DFT results

When the point defect V_Sc⁰ in a sheet of Sc2CF2 (35-atom host supercell) is calculated with HSE, the computed largest E_g near the Fermi energy is 1.036 eV, the computed HOMO-LUMO gap is 0.000 eV and the maximum site-projected spin moment is 0.214 μ_B. We ran DD-RSH-CAM on γ-GaSe and found that its computed largest E_g near the Fermi energy is 2.110 eV and its computed HOMO-LUMO gap is 2.110 eV. When it is measured, the band gap is 2.0 eV. When Lu substituting for Zr in ZrSiO4 (I41/amd) (1 in 8) is calculated with B1WC, the computed largest E_g near the Fermi energy is 5.856 eV and the computed HOMO-LUMO gap is 0.000 eV. Experiment gives undoped ZrSiO4 (body-centred tetragonal, I41/amd) a band gap of 6.5 eV (approximate experimental value). We ran DD-RSH-CAM on orthorhombic ZnCaO2 (Pnma) and found that its computed largest E_g near the Fermi energy is 5.201 eV and its computed HOMO-LUMO gap is 5.201 eV. When V substituting for Sn in Ba3HfSn2O9 (P-3m1) (1 in 6) is calculated with HSE (remark: doubtful), the computed largest E_g near the Fermi energy is 2.932 eV. When tetragonal HgAg2GeTe4 (I-4) is calculated with HISS, the computed largest E_g near the Fermi energy is 0.951 eV and the computed HOMO-LUMO gap is 0.951 eV. When monoclinic KCsO (C2/m) is calculated with HSE, the computed largest E_g near the Fermi energy is 1.688 eV and the computed HOMO-LUMO gap is 1.688 eV. When rhombohedral MnK4Br6 (R-3c) is calculated with HSE, the computed largest E_g near the Fermi energy is 4.460 eV, the computed HOMO-LUMO gap is 4.460 eV and the maximum site-projected spin moment is 4.681 μ_B.